Computed values

Hf1 O3 Zn1 in R-3, No. 148 by HSEsol => calculated band gap 5.62 eV
P1 Sb1 Sn1 Zn1 in Cc, No. 9 by LAK => calculated band gap 0.82 eV
Ba3 O6 Se1 in R-3, No. 148 by DFT-LDA => calculated band gap 2.84 eV
SiC2N4 in Pn-3m, at 3 GPa by HLE16 => calculated band gap 4.88 eV
In3 Ru1 in P42/mnm, No. 136, +1% biaxial strain in the (110) plane by HSE03 => calculated band gap 0.44 eV
aluminum monosulfide (AlS) in R-3m, No. 166 by r2SCANh => calculated band gap 2.20 eV
In1 Nb1 Pt1 in F-43m, No. 216 by DFT-LDA => calculated band gap 0.50 eV
S1 Se3 Zn4 in P-43m, No. 215 by HSE06 hybrid DFT => calculated band gap 2.60 eV
Al1 Ga2 N5 Y2 in R3m, No. 160 by revPBE0 => calculated band gap 3.31 eV
Co2 Ru1 Si2 in Fmmm, No. 69 by HSE06 hybrid DFT => calculated band gap 0.00 eV
Ca1 Li1 P1 in P63/mmc, No. 194 by HSE06 hybrid DFT => calculated band gap 1.95 eV
CdN6 in C2, +2.4% uniaxial strain along [100], other dimensions held by HSE06 hybrid DFT => calculated band gap 3.51 eV
Cd2 Hg1 Mg1 S2 Se2 in Pm, No. 6 by HSEsol+SOC => calculated band gap 1.55 eV
strontium nitride fluoride (Sr2NF) in R-3m, No. 166 by HSE06 hybrid DFT => calculated band gap 2.59 eV
Al2 B1 Ga1 N4 in R3m, No. 160 by HSE06 hybrid DFT => calculated band gap 3.93 eV
Lu in P63/mmc by HSE12 => calculated band gap 0.00 eV; vs observed: band gap = 0 eV (a metal, no gap)
Ge1 O4 Ti1 in Pmma, No. 51, on the lattice of HfTiO4 by SCAN0 => calculated band gap 4.57 eV
germanium(IV) sulfide (GeS2) in I4/mcm, No. 140 by HSE06 hybrid DFT => calculated band gap 0.00 eV; vs observed: GeS2 (amorphous): optical gap = 3.15 eV
Cu1 S1 Sb1 Si1 in R3m, No. 160, on the lattice of CuSiAsS by r2SCAN meta-GGA => calculated band gap 0.38 eV
Al2 Ga1 N1 P2 in Imm2, No. 44, at 4.5 GPa by r2SCAN0 => calculated band gap 2.23 eV
In2GaAsSb2 in P3m1, +0.75% biaxial strain in the (0001) plane by HSE06 hybrid DFT => calculated band gap 0.00 eV
C1 Hf3 N3 Ti1 in Pmmm, No. 47 by HSE06 hybrid DFT => calculated band gap 0.00 eV
Ag1 I6 Na2 Y1 in R3, No. 146 by HSE06 hybrid DFT => calculated band gap 4.15 eV
Al1 Co1 Ru1 in Cmcm, No. 63 by rMGGAC => calculated band gap 0.00 eV